DFT results

Task: estimate the TM result for ZnInAsSe [R3m] (+0.5% biaxial strain in the (0001) plane) (remark: doubtful: the cell isn't fully relaxed).
Answer: calculated band gap Eg 0.4 eV

Q: What does DFT-HSE06 give for ordered Sn0.2Ge0.8 [Imma] (+1.2% biaxial strain in the (100) plane)?
A: The cell volume per atom is 26 Å³/atom.

Q: What does DFT-r2SCAN give for LiTi6As2 [P-62m]?
A: The E_form is -0.5 eV per atom.

Task: estimate the DFT-HSE06 result for KNaAsH [P3m1].
Answer: E_form -0.4 eV per atom

Task: estimate the DFT-r2SCAN result for CdMgZnSSe2 [Cc] (+1.5% uniaxial strain along [010]).
Answer: calculated lowest direct bandgap 2.127 eV

Q: What does r2SCAN+rVV10 give for Ag4Mg2La [I4/mmm] (remark: doubtful)?
A: The mean density of states in a window of roughly ±0.2 eV centred on EF is 0.529 states/eV per atom.

Task: estimate the DFT-PBEsol result for wurtzite BP [P63mc] (-3.6% uniaxial strain along [0001], other dimensions held) (remark: without LO-TO splitting).
Answer: highest Γ-point phonon frequency 851 cm^-1
Experimentally, unstrained BP (zinc blende, F-43m) has a highest zone-centre phonon of 794 cm⁻¹ (300 K, Raman scattering).

Task: estimate the vdW-DF-cx result for LaIrGe [P-6m2].
Answer: mean density of states in a window of roughly ±0.2 eV centred on EF 0.983 states/eV per atom and Fermi velocity averaged over the Fermi surface 3.311 10⁵ m/s

Task: estimate the BEEF-vdW result for InScY2N4 [P4/mmm] (-1% biaxial strain in the (001) plane).
Answer: lowest zone-center optical phonon frequency (negative if imaginary) -198.4 cm^-1

Task: estimate the SevenNet-l3i5 (machine-learned potential) result for Pd3MoSe8 [R-3].
Answer: cell volume per atom 20 Å³/atom

Q: What does r2SCAN+D3(BJ) give for GaAl4P5 [I-4] (remark: doubtful)?
A: The electron effective mass m* is 0.33 mₑ.

Q: What does PET-OMat-S (machine-learned potential) give for PdBaSb [P-6m2] (remark: without LO-TO splitting)?
A: The highest Γ-point phonon frequency is 173 cm^-1.

Task: estimate the rSCAN result for GaCa3N3 [P4/mmm].
Answer: mean density of states in a window of roughly ±0.2 eV centred on EF 0.200 states/eV per atom

Q: What does MS2 give for SnLiKS2 [C2/m] (at 1 GPa)?
A: The calculated lowest direct bandgap is 1.990 eV.

Task: estimate the DFT-PBEsol result for CoPdHfSi2 [I-4m2] (remark: without LO-TO splitting).
Answer: highest Γ-point phonon frequency 550 cm^-1

Task: estimate the DD-r2SCANH result for orthorhombic MgGeN2 [Pna21].
Answer: calculated band gap Eg 4.9 eV
When MgGeN2 (Pna21) is measured, the band gap is 4.28 eV (film, optical transmittance).